crystal; space group; system; method; remark; result; experiment
C15 ScIr2; Fd-3m, cubic; -; DFT (r2SCAN); -; "Poisson's ratio ν_H in the Hill approximation 0.305; v_L (polycrystal) 5.157 km s⁻¹; v_t (polycrystal) 2.733 km s⁻¹; Debye temperature from elastic constants 355.8 K"; -
HgZn2Cd2STe4; P1, triclinic; P1 order with 56% unlike pairs; DFT (r2SCAN); -; mean atomic volume 30.2 Å^3/atom; -
Y3Ta2N5O2; I4/mmm, tetragonal; at 10 GPa; hybrid DFT (HSE06); -; change in cell volume -4.058 %; -
CePd2Zn3; P6/mmm; -; PBEsol+SOC; -; magnetic moment 0.15 Bohr magnetons per atom; -
Rb2NaP; P63/mmc, hexagonal; -; DFT (PBEsol); -; conduction-band effective mass 0.12 m_e; -
orthorhombic YCrO3; -; +1.6% uniaxial strain along [100]; LDA+U; not the ground state; magnetic moment 0.60 Bohr magnetons per atom; -
Mg3HfTi2Pd6; Cmmm, orthorhombic; -; MACE-MPA-0 (machine-learned potential); -; mean atomic volume 16.7 Å^3/atom; -
MnCrIr2; P2/m; -; optB88-vdW; -; density of states within about 0.2 eV of the Fermi energy 0.822 states/eV per atom; -
Ge5C3; P-43m, cubic; -; DFT (PBEsol); -; lowest Γ-point phonon frequency excluding acoustic modes (imaginary reported as negative) 135.4 cm-1; -
LaIrAs; I41md, tetragonal; -4.5% uniaxial strain along [100], other dimensions held; optB88-vdW; -; theoretical band-gap energy 0.00 eV; unstrained LaIrAs (I41md): band gap = 0 eV (a metal, no gap)
AuBiOS; Cmme, orthorhombic; -; DFT (r2SCAN); -; distance from bismuth to the furthest atom in its first coordination sphere 2.349 angstrom; -
PbCO3; R32, rhombohedral; -; RS-DDH; -; theoretical band-gap energy 5.27 eV; PbCO3 (Pnma): band gap = 4.4 eV
PdPtIn3; P2/m; -; PET-OMat-S (machine-learned potential); -; lowest Γ-point phonon frequency excluding acoustic modes (imaginary reported as negative) 51.51 cm-1; -
TaNb2N3; R32, rhombohedral; -; hybrid DFT (HSE06); -; enthalpy of formation -1.30 eV atom⁻¹; -
CaK2I4; C2/m; -; EV93; doubtful; conduction-band effective mass 0.84 m_e; -
β-InSe; -; at 0.5 GPa; HSE06+D3; -; lowest Γ-point phonon frequency excluding acoustic modes (imaginary reported as negative) 10.50 cm-1; -
ReMn2Ga; Fm-3m, cubic; -; DFT (r2SCAN); -; enthalpy of formation 0.13 eV atom⁻¹; -
Ag3Pt3NiSn; Amm2, orthorhombic; -; DFT (r2SCAN); -; "calculated density 14.06 g/cm³; mean nearest-neighbour distance 2.734 angstrom; unit-cell parameter a 3.846 angstrom; unit cell dimension b 7.985 angstrom; lattice constant c 8.357 angstrom; average nearest-neighbor distance at the 12-coordinate Ag site 2.843 angstrom"; -
Nb3Ru4In; R-3m, rhombohedral; +0.75% biaxial strain in the (0001) plane; hybrid DFT (HSE06); -; mean atomic volume 15.7 Å^3/atom; -
alpha-WC; -; -0.75% biaxial strain in the (11-20) plane; DFT (r2SCAN); -; "density of states within about 0.2 eV of the Fermi energy 0.134 states/eV per atom; elastic strain energy 3.323 meV/atom; half-trace of the in-plane stress tensor (compression negative) -6.822 GPa"; -
FePd4Ni4; C2/m, monoclinic; -2% biaxial strain in the (100) plane; DFT (PBEsol); -; magnetic moment 0.76 Bohr magnetons per atom; -
Rb2LaBiS4; P2/m; at 1 GPa; hybrid DFT (HSE06); -; conduction-band effective mass 0.39 m_e; -
Pt2Se3; R-3m, rhombohedral; -; optB88-vdW; doubtful: it includes the strain energy of another functional's geometry; enthalpy of formation -0.22 eV atom⁻¹; -
Pu2O2S; P-3m1, trigonal; +1.6% uniaxial strain along [0001]; DFT (r2SCAN); -; "largest on-site spin moment 4.951 μB; elastic strain energy 1.885 meV/atom; longitudinal stress in uniaxial tension (+) or compression (−) 2.272 GPa"; -
chalcopyrite AgGaS2; I-42d; -; DFT (PBEsol); -; mean atomic volume 20.9 Å^3/atom; volume = 21.15 Å³/atom (diffraction)
W5Cu; P4/mmm, tetragonal; -; SevenNet-l3i5 (machine-learned potential); -; mean atomic volume 15.6 Å^3/atom; -
Sr3Ge2O7; I4/mmm, tetragonal; -1.5% uniaxial strain along [110]; MACE-MPA-0 (machine-learned potential); -; mean atomic volume 12.5 Å^3/atom; -
monoclinic AlNbO4; C2/m; +3% shear strain between [100] and [010]; DFT (r2SCAN); -; theoretical smallest direct gap 4.256 eV; -
Ru3Ni3Ge2Si2; Cm; -1% biaxial strain in the (010) plane; DFT (r2SCAN); -; "density of states within about 0.2 eV of the Fermi energy 0.649 states/eV per atom; elastic strain energy 1.961 meV/atom; half-trace of the in-plane stress tensor (compression negative) -2.308 GPa"; -
Mg2AgGaTe3Se; Cm, monoclinic; -; hybrid DFT (HSE06); -; conduction-band effective mass 0.16 m_e; -
beta-BeO; -; -1% uniaxial strain along [100]; r2SCAN-L; -; "reciprocal of the direction-averaged inverse hole effective mass 1.280 m_e; elastic strain energy 0.724 meV/atom; longitudinal stress in uniaxial tension (+) or compression (−) -2.800 GPa"; -
F; R-3m; -; HSE06+D3; doubtful: two programs disagree under rVV10; "unit-cell parameter a 3.194 angstrom; lattice constant c 10.97 angstrom; mean nearest-neighbour distance 1.389 angstrom; minimum first-shell coordination distance d_min of F 1.389 angstrom; distance from fluorine to the furthest atom in its first coordination sphere 1.389 angstrom"; -